DFT results

MS2 gives orthorhombic O1 S1 Ti1 in Cmmm a calculated E_g of 0.00 eV.
GW (G0W0@PBE) gives hexagonal Mo1 S2 Se2 W1 in P6̄m2 (ε_biax = +0.5% in the (0001) plane) a calculated E_g of 0.98 eV. In experiments on Mo1 S2 Se2 W1 (alloy, P63/mmc), the optical gap is 1.74 eV (nanostructure, UV-Vis absorbance).